DFT results

| formula | space group | expt. | method | mean atomic volume [A^3/atom] |
|---|---|---|---|---|
| ZnSn2PbSe2S2 | No. 1 | - | PBEsol | 26 |
| Fe2KSe3 | No. 63 | - | PBEsol | 22 |
| IrGaGe2 | Cmcm | - | PBEsol | 16 |
| Cu10RuCo | No. 8 | - | PET-OMat-S (machine-learned potential) | 12 |
| Co2PdPtNi5 | Cm | - | SevenNet-0 (machine-learned potential) | 12 |
| strontium monotelluride | No. 194 | - | PBEsol+D3(BJ) | 35 |
| Zr3TaC2 | P-3m1 | - | MACE-MPA-0 (machine-learned potential) | 16 |
| HoH2O2Cl | No. 11 | volume 11.86 Å³/atom (140 K, diffraction) | r²SCAN | 12 |
| Bi2SrO6 | No. 162 | volume 15.77 Å³/atom (diffraction) | PET-MAD-S 1.6+D3(BJ) (machine-learned potential) | 16 |
| BiAs3Te3 | No. 8 | - | PET-OMat-S+D3(BJ) (machine-learned potential) | 27 |
| Al4NiPt2Cu | No. 47 | - | MS-B86bl | 13 |
| Na4Ba4SeS3F4 | No. 107 | - | PBEsol | 22 |